* MnCr2SiSe6 (R3), -1% biaxial strain in the (0001) plane: r²SCAN largest atomic spin magnetic moment 4.388 Bohr magnetons, energy difference ΔE with respect to the unstrained lattice 1.854 meV/atom, mean in-plane stress σ∥ (positive = tensile) -1.461 GPa
* NiBiF5 (C2/c), spins up-down-up-down: HSE06 largest atomic spin magnetic moment 1.788 Bohr magnetons, relative energy E_rel (ferromagnetic start = 0) -11.69 meV per Ni atom
* Ba3FeSn2O9 (P-3m1), -1.6% uniaxial strain along [11-20]: HSE06 largest atomic spin magnetic moment 3.773 Bohr magnetons
* Li4TiV3O8 (P-1): r²SCAN largest atomic spin magnetic moment 2.200 Bohr magnetons
* SrRuO3 (I4/mcm), at 3 GPa: HSE06 largest atomic spin magnetic moment 1.437 Bohr magnetons [experiment: SrRuO3 (Pnma) at ambient pressure: ordered moment = 1.4 μB (for Ru, neutron powder diffraction)]
* NdPd2Sn2 (I4/mmm), -1% uniaxial strain along [100]: HLE17 largest atomic spin magnetic moment 3.486 Bohr magnetons
* Cs2NiBr5 (P4/mmm): LDA+U largest atomic spin magnetic moment 1.327 Bohr magnetons
* CsMnBr3 (P63/mmc): PBEsol+U (remark: not the ground state) largest atomic spin magnetic moment 4.639 Bohr magnetons [experiment: ordered moment = 3.3 μB (for Mn, neutron diffraction)]